Simulation summary

ordered Mg0.5Cd0.5Se (Pna21); DFT-HSE06; calculated min. direct gap 2.59 eV
Dy2GeO5 (C2/c); DFT-HSE06 (remark: 4f levels left out); calculated min. direct gap 5.78 eV; calculated Eg^SOC 5.78 eV
ZnAl2GeN4 (I-42m); DFT-HSE06; calculated min. direct gap 4.25 eV; calculated Eg^SOC 4.24 eV; volumetric mass density 4.75 g/cm^3; E_compound − E_competing phases 13 meV per atom
SnV4O12 (C2); DFT-HSE06; calculated min. direct gap 4.34 eV
ZnSiSb2 (I-42d); DFT-HSE06; calculated min. direct gap 1.40 eV
alpha-quartz-type FePO4 (P3121); DFT-HSE06; calculated min. direct gap 4.22 eV
Ga2AlN3 (Cmc21); DFT-HSE06; calculated min. direct gap 4.02 eV [experiment: Ga2AlN3 (alloy, P63mc): band gap 4.09 eV (film, photoluminescence peak)]
ordered InSe0.5S0.5 (P3m1); DFT-HSE06; calculated min. direct gap 1.97 eV; calculated Eg^SOC 1.00 eV
ScIn3S6 (R3); DFT-HSE06; calculated min. direct gap 2.43 eV
baddeleyite (ZrO2); PBE0; calculated min. direct gap 6.09 eV; volumetric mass density 5.83 g/cm^3; E_compound − E_competing phases -355 meV per atom [experiment: smallest direct gap 5.3 eV (monoclinic, electron energy loss spectroscopy), density 5.68 g/cm³ (α)]
cuspidine-type Gd4Ga2O9; DFT-HSE06; calculated min. direct gap 5.22 eV; volumetric mass density 6.95 g/cm^3; E_compound − E_competing phases 15 meV per atom
SrSnGeO5 (P-1); DFT-HSE06; calculated min. direct gap 4.38 eV; calculated Eg^SOC 4.31 eV
EuB2S4 (P21/c); DFT-HSE06; calculated min. direct gap 2.96 eV
ordered AuTe0.5S0.5 (Cm); DFT-HSE06; calculated min. direct gap 1.52 eV
Cu2MgSiS4 (Pmn21); DFT-HSE06; calculated min. direct gap 3.09 eV [experiment: band gap 3.2 eV (powder, UV/Vis/NIR diffuse reflectance)]
Bi2O2(SO3) (Pc); DFT-HSE06; calculated min. direct gap 4.10 eV